First-principles data

We ran MACE-MPA-0 (machine-learned potential) on a (11-20) slab of Sn2GeSi [No. 160] (d_slab = 6.4 Å, hydrogen termination) and found that its surface energy relative to the bulk and H2 molecules is 0.150 J/m².
We ran DFT-PBE on a (11-20) slab of In2AlAs3 [No. 156] (6.3 Å thin film) and found that its ionization energy is 5.1 eV.
We ran r2SCAN+D4 on a sheet of CdCl2 [R-3m] (2 layers) and found that its computed band gap is 4.5 eV. As measured, bulk CdCl2 (R-3m) has a band gap of 6.4 eV (single crystal, near-normal-incidence reflectance).
When a (11-20) slab of Si2CGe [No. 160] (5.1 Å thin film) is calculated with DFT (LDA), the surface energy is 1.0 J/m2.
When S substituting for As (site 5 of 6) in InGa4AlAs6 [P3m1] (16.7% S) is calculated with DFT-PBEsol, the lattice constant a is 4.103 Å, the lattice constant c is 19.54 Å, the mean distance from the doped site to its 4 nearest neighbours is 2.423 Å and the change in volume per atom is -0.230 %.
When Pb4SnTe5 [No. 166] is calculated with DFT-PBEsol, the computed smallest direct gap is 0.475 eV. Measurements on Pb0.8Sn0.2Te (alloy, Fm-3m) find a band gap of 0.21 eV (300 K, p-type, near-surface region, from extrapolation of capacitance curve, electrolyte capacitance-voltage).
We ran GLLB-SC on HfSiC2 [No. 186] and found that its computed band gap is 2.2 eV.
When Ta at the Ti position (Ta_Ti) in n = 2 Ruddlesden–Popper Sr3Ti2O7 (sublattice concentration 1/4) is calculated with DFT-PBEsol (remark: doubtful), the lattice constant c is 20.32 Å.